Computed values

Q: What does r2SCAN+rVV10 give for ordered Na0.2Li0.8I in I4/mmm, no. 139?
A: The volume is 28 Å3/atom.

Task: estimate the r2SCAN+rVV10 result for Cs1 Rh1 S3 U1 in Cmcm, no. 63.
Answer: volume 25 Å3/atom

Task: estimate the DFT (r2SCAN) result for Ba2 Ge1 Pt8 in Amm2, no. 38.
Answer: volume 20 Å3/atom

Task: estimate the DFT (r2SCAN) result for Ce1 Pt2 Y1 in Amm2, no. 38.
Answer: volume 23 Å3/atom

Q: What does DFT (r2SCAN) give for Ni2 Ta1 Zr3 in Fmm2, no. 42?
A: The volume is 17 Å3/atom.

Q: What does DFT (r2SCAN) give for Ge4 In4 Sr3 in Immm, no. 71?
A: The volume is 27 Å3/atom.

Q: What does r2SCAN+rVV10 give for Bi4 In1 in C2/m, no. 12?
A: The volume is 34 Å3/atom.

Q: What does r2SCAN+rVV10 give for Ag1 Ba3 Cu1 in C2/m, no. 12?
A: The volume is 41 Å3/atom.

Q: What does DFT (r2SCAN) give for In2 Pd3 Zn1 Zr3 in Amm2, no. 38?
A: The volume is 19 Å3/atom.

Q: What does r2SCAN+rVV10 give for C8H19ClGaN in P-1, no. 2?
A: The volume is 9 Å3/atom.

Q: What does DFT (r2SCAN) give for Al1 Cu1 Mg1 Pt1 in F-43m, no. 216?
A: The volume is 14 Å3/atom.

Q: What does DFT (r2SCAN) give for Hf4 Mo1 S1 in C2/m, no. 12?
A: The volume is 20 Å3/atom.

Task: estimate the DFT (r2SCAN) result for Ni1 Pu1 Rb1 S3 in Cmcm, no. 63.
Answer: volume 25 Å3/atom

Task: estimate the DFT (r2SCAN) result for As2 Cu1 Sc1 in P4/nmm, no. 129.
Answer: volume 17 Å3/atom

Task: estimate the r2SCAN+U+rVV10 result for Tl2FeCl4 in P21.
Answer: volume 28 Å3/atom

Q: What does r2SCAN+rVV10 give for UAsSe4 in P2/m?
A: The volume is 28 Å3/atom.

Q: What does r2SCAN+rVV10 give for Tl9YTe6 in I4/m?
A: The volume is 32 Å3/atom.

Q: What does DFT (r2SCAN) give for TiRh2Au in P4/mmm?
A: The volume is 15 Å3/atom.

Task: estimate the DFT (r2SCAN) result for SrNi2Pt3 in P6/mmm.
Answer: volume 17 Å3/atom

Task: estimate the DFT (r2SCAN) result for Mg1 Rh1 Sc3 in C2/m, no. 12.
Answer: volume 21 Å3/atom

Q: What does DFT (r2SCAN) give for Al1 O6 Rh1 Sr2 in Fm-3m, no. 225?
A: The volume is 11 Å3/atom.

Task: estimate the r2SCAN+rVV10 result for O6 Pd2 Sn1 in C2/m, no. 12.
Answer: volume 12 Å3/atom

Task: estimate the DFT (r2SCAN) result for Cd2 Np1 O6 Pd1 in C2/m, no. 12.
Answer: volume 14 Å3/atom

Q: What does r2SCAN+rVV10 give for As2 Au3 Rb3 in R-3m, no. 166?
A: The volume is 29 Å3/atom.

Task: estimate the r2SCAN+rVV10 result for C9H6CrO3 in P21/m.
Answer: volume 11 Å3/atom
When C9H6CrO3 (P21/m) is measured, the volume is 11.10 Å³/atom (100 K, diffraction).

Task: estimate the DFT (r2SCAN) result for VPd5Al in P4/mmm.
Answer: volume 15 Å3/atom

Task: estimate the r2SCAN+rVV10 result for Cs2HF in R-3m.
Answer: volume 28 Å3/atom

Task: estimate the DFT (r2SCAN) result for Sc2ZrPd in P4/mmm.
Answer: volume 21 Å3/atom

Q: What does DFT (r2SCAN) give for Cd1 Ge2 O7 Ra2 in P-421m, no. 113?
A: The volume is 18 Å3/atom.

Task: estimate the DFT (r2SCAN) result for Fe1 Mn1 Nb2 in Fm-3m, no. 225.
Answer: volume 14 Å3/atom

Task: estimate the DFT (r2SCAN) result for Ca10 F1 Sn6 in I-42m, no. 121.
Answer: volume 30 Å3/atom

Q: What does r2SCAN+U give for Co1 Mg14 Ni1 O16 in P4/mmm, no. 123?
A: The volume is 9 Å3/atom.